First-principles data

Formula; Symmetry; System; experiment; Method; Remark; Result
AgO; P42/mmc; -; AgO (P21/c): formation enthalpy -3 kcal/mol (298 K); WC; doubtful: it includes the strain energy of another functional's geometry; enthalpy of formation -0.10 eV atom⁻¹
Zn₃Al₂; No. 139; -; -; HSE; -; average DOS within approximately ±0.2 eV of the Fermi level 0.251 states/eV per atom
Al2WMo; Fm-3m; -; -; PET-MAD-S 1.6 (machine-learned potential); -; frequency of the lowest Γ-point optical mode (negative values denote imaginary frequencies) -82.01 cm⁻¹
KNaZnS2; C2/c; -; -; r²SCAN; -; enthalpy of formation -1.22 eV atom⁻¹
Bi2AsSeS; C2/m; -; -; PBEsol0; -; volume 26.0 A^3/atom
LaLuV2O8; I-4m2; +1% biaxial strain in the (001) plane, other dimensions held; -; HSE; -; theoretical E_g 4.63 eV
TaRhCoZn; No. 119; -; -; GGA-PBEsol; -; enthalpy of formation -0.39 eV atom⁻¹
Cu₂NiSiO₄; No. 10; uniaxially strained by +0.8% along [001]; -; HSE; -; frequency of the lowest Γ-point optical mode (negative values denote imaginary frequencies) 108.4 cm⁻¹
Mg3BN3; P63/mmc; +1.5% biaxial strain in the (0001) plane, other dimensions held; -; r2SCANh; -; "theoretical minimum direct band gap 2.382 eV; strain energy 4.269 meV/atom; average in-plane stress (tensile positive) 3.577 GPa"
Pb₂ZnO₂Cl₂; No. 12; -; -; rVV10; without LO-TO splitting; highest phonon wavenumber at q = 0 (without LO–TO splitting) 576 cm⁻¹
Cd₆TeS₄Se; No. 8; -; -; HSE; -; theoretical minimum direct band gap 1.870 eV
Ag; Fm-3m; -0.8% uniaxial strain along [111]; unstrained Ag (Fm-3m): band gap 0 eV (a metal, no gap); HSE; -; theoretical E_g 0.00 eV
Nb₄Cr; No. 166; -; -; HSE; -; theoretical E_g 0.00 eV
Rb₂CdF₄; No. 139; -; -; DFT-LDA; -; volume 18.0 A^3/atom
FeCo₄; No. 166; -; -; GGA-PBEsol; -; frequency of the lowest Γ-point optical mode (negative values denote imaginary frequencies) 79.26 cm⁻¹
CdZnO₂; No. 115; -; -; GGA-PBEsol; -; enthalpy of formation -1.23 eV atom⁻¹
Ca₂AsPS₆; No. 146; -; -; rVV10; -; volume 24.5 A^3/atom
NiIn₂; No. 123; -; -; BEEF-vdW; -; "average DOS within approximately ±0.2 eV of the Fermi level 0.545 states/eV per atom; average v_F 7.036 10⁵ m/s; Hill shear modulus 31.88 GPa; E_Hill 82.75 GPa; single-crystal elastic constant C11 119.0 GPa; single-crystal elastic constant C12 30.35 GPa"
Ta2VRh; P4/mmm; -; -; OFR2; -; theoretical E_g 0.00 eV
MgCN₂; No. 166; -; -; evGW@r2SCAN; -; theoretical minimum direct band gap 7.432 eV
Al₃GaN₄; No. 38; -; -; r²SCAN; -; "maximum zone-centre vibrational frequency of the computational cell 809.7 cm⁻¹; mixing energy relative to GaN and AlN in the P42/mnm structure 5.455 meV/atom"
CsAuF₆; No. 166; ε_biax = +0.5% in the (0001) plane; -; HSE; -; "cell length a 8.224 angstrom; c lattice constant 8.173 angstrom; density 4.619 g/cm³; mean NN distance 2.062 angstrom; shortest center-to-vertex distance in the Au coordination polyhedron 1.895 angstrom; maximum distance from Au to its first-shell neighbors 1.895 angstrom"
CuSi₂P₃; No. 44; P = 9 GPa; -; r²SCAN; -; "frequency of the lowest Γ-point optical mode (negative values denote imaginary frequencies) 82.28 cm⁻¹; average lattice thermal conductivity at room temperature 35.76 W/m·K; κ_l,avg (300 K, no isotope scattering) 36.42 W/m·K"
LiNbIrTl; No. 216; -; -; GGA-PBEsol; without LO-TO splitting; highest phonon wavenumber at q = 0 (without LO–TO splitting) 386 cm⁻¹